DFT results

crystal; space group; method; remark; ΔE_f [eV per atom]; expt.
ZrNbC; R3m; PET-MAD-S 1.6 (machine-learned potential); -; -0.63; -
CsCl-type MgPd; Pm-3m; DFT (PBEsol); -; -0.69; -
InAl2As2Sb; I-4m2; DFT (PBE); -; -0.28; -
PdAs2; Pa-3; rSCAN; doubtful: it includes the strain energy of another functional's geometry; -0.34; -
NbRuSi; F-43m; rev-vdW-DF2; -; -0.27; -
Hf2TiC3; P-3m1; DFT (PBE); -; -0.99; -
BeHgS2; R3m; PET-OMat-S (machine-learned potential); -; -0.45; -
LaCuAs2; P4/nmm; PET-OMAD-S (machine-learned potential); -; -0.89; -
TiW2; P-3m1; PET-OMat-S (machine-learned potential); -; -0.07; -
TiNbRu2; P4/mmm; TPSS; doubtful: it includes the strain energy of another functional's geometry; -0.50; -
In2GaP2As; I-4m2; LAK; doubtful: it includes the strain energy of another functional's geometry; -0.44; -
TiAl2; Cmmm; SevenNet-0 (machine-learned potential); -; -0.47; -
RuIrAgTi; P3m1; PET-MAD-S 1.6 (machine-learned potential); -; 0.04; -
Zr2TiC3; P-3m1; DFT (PBEsol); -; -0.88; -
AgZn2; I4/mcm; DFT (PBEsol); -; 0.13; -
AuCuSn2; P-3m1; DFT (r2SCAN); -; -0.08; -
ordered Rb0.75Li0.25I; Pm-3m; DFT (PBEsol); -; -1.48; -
Cs2SnBr4Cl2; I4/mmm; optB88-vdW; -; -1.67; -
VMoC; P3m1; DFT (r2SCAN); -; -0.39; -
D019 Ni3Zr; P63/mmc; DFT (PBEsol); -; -0.49; -
ZrAl2; P6/mmm; DFT (PBEsol); -; -0.45; ZrAl2 (C14 Laves, MgZn2 type (hP12), P63/mmc): formation enthalpy = -168.9 kJ/mol (298 K, solution calorimetry in liquid Al)
HgZn2S3; P3m1; DFT (PBEsol); -; -0.57; -
ordered Hf0.5Zr0.5N; P-6m2; DFT (r2SCAN); -; -1.88; -
NbAlN2; P3m1; DFT-LDA; doubtful: it includes the strain energy of another functional's geometry; -1.17; -